First-principles data

GFN1-xTB (tight binding) gives SnC5Si2 [P3m1, No. 156] a volume of 10.7 Å³ per atom.
GGA-PBEsol predicts that Cu2InScO4 [P-3m1] has a volume of 13.1 Å³ per atom.
In experiments on Cu (Fm-3m), the volume is 11.79 Å³/atom (293 K, diffraction). vdW-DF-C09 predicts that fcc Cu has a volume of 11.3 Å³ per atom.
PET-OMat-S+D3(BJ) (machine-learned potential) predicts that InGa3S4 (indium gallium sulfide) [P3m1, No. 156] has a volume of 22.5 Å³ per atom.
GGA-PBEsol predicts that Al2PAs [P3m1] has a volume of 21.6 Å³ per atom.
MACE-MPA-0 (machine-learned potential) gives Ni2GeSi [Pmm2, No. 25] (+1.5% uniaxial strain along [100]) a volume of 12.4 Å³ per atom.
vdW-DF-cx predicts that AuCuBrI [Pmm2, No. 25] has a volume of 28.7 Å³ per atom.
As measured, Ta2O5 (Pmmm) has a volume of 12.73 Å³/atom (diffraction). MACE-MPA-0+D3(BJ) (machine-learned potential) predicts that Ta2O5 (tantalum oxide) [Cm, No. 8] has a volume of 13.0 Å³ per atom.
SevenNet-l3i5 (machine-learned potential) predicts that hexagonal NiMnGe [P63/mmc, No. 194] has a volume of 12.5 Å³ per atom.
GGA-PBEsol gives NaLaZr2O6 (sodium lanthanum zirconium oxide) [Imm2, No. 44] a volume of 13.3 Å³ per atom.
GGA-PBE gives MgAl2HfO6 (magnesium aluminum hafnium oxide) [R32, No. 155] a volume of 9.6 Å³ per atom.
PET-OMat-S (machine-learned potential) predicts that HfMoN (hafnium molybdenum nitride) [Pm, No. 6] has a volume of 13.7 Å³ per atom.
SevenNet-0 (machine-learned potential) predicts that TiV3O8 (titanium vanadium oxide) [P2/m, No. 10] has a volume of 10.4 Å³ per atom.
PET-MAD-S 1.6 (machine-learned potential) gives Ga3Al3N4P2 [Cm] (-2.4% biaxial strain in the (001) plane) a volume of 13.1 Å³ per atom.
GGA-PBEsol gives Ga3As2Sb [I-4m2, No. 119] a volume of 24.6 Å³ per atom.
GGA-PBE gives NiB2C2 [Pnnm, No. 58] a volume of 8.3 Å³ per atom.
GGA-PBE gives WAl3 [I4/mmm] a volume of 15.3 Å³ per atom.
GGA-PBE gives Ta4Co2B (tantalum cobalt boride) [Fd-3m, No. 227] a volume of 14.5 Å³ per atom.
GGA-PBEsol gives W3MoO12 (tungsten molybdenum oxide) [P4/mmm, No. 123] (-1.2% biaxial strain in the (110) plane) a volume of 13.6 Å³ per atom.
PET-OMAD-S (machine-learned potential) gives SnSi5C4Ge2 [P3m1, No. 156] (+1.5% biaxial strain in the (10-10) plane) a volume of 14.5 Å³ per atom.
PET-MAD-S 1.6+D3(BJ) (machine-learned potential) gives MoW3S4Se4 [Pm, No. 6] a volume of 19.3 Å³ per atom.
r²SCAN predicts that SnSiO4 [P321, No. 150] has a volume of 19.4 Å³ per atom.
GGA-PBE gives BiSc2N3 (bismuth scandium nitride) [Immm, No. 71] a volume of 13.4 Å³ per atom.
LDA predicts that Zr3HfO8 (zirconium hafnium oxide) [P4/mmm, No. 123] (at 4.5 GPa) has a volume of 10.4 Å³ per atom.
PBE+D3(BJ) gives SnPtSe4 (tin platinum selenide) [P-3m1, No. 164] a volume of 22.5 Å³ per atom.
SevenNet-0+D3(BJ) (machine-learned potential) predicts that Ba2ScNbO6 (barium scandium niobium oxide) [P4/mmm, No. 123] has a volume of 14.3 Å³ per atom.
Measurements on MnLaO3 (Pnma) at ambient pressure find a volume of 12.24 Å³/atom (diffraction). GGA-PBE gives cubic perovskite MnLaO3 (at 9 GPa) a volume of 11.3 Å³ per atom.
vdW-DF-cx predicts that MgGeO2 [P4/nmm, No. 129] has a volume of 15.5 Å³ per atom.
r²SCAN gives Ba3HfZr2O9 (barium hafnium zirconium oxide) [P4/mmm, No. 123] a volume of 14.8 Å³ per atom.
Measurements on AlYO3 (P63/mmc) at ambient pressure find a volume of 12.34 Å³/atom (diffraction). MACE-MPA-0+D3(BJ) (machine-learned potential) gives cubic perovskite AlYO3 [Pm-3m, No. 221] (at 10 GPa) a volume of 9.6 Å³ per atom.
r²SCAN predicts that GaInSeTe [Fmmm, No. 69] (+2.25% biaxial strain in the (001) plane) has a volume of 29.6 Å³ per atom.
r²SCAN predicts that Nb3TaO8 [C222] (at 4 GPa) has a volume of 11.7 Å³ per atom.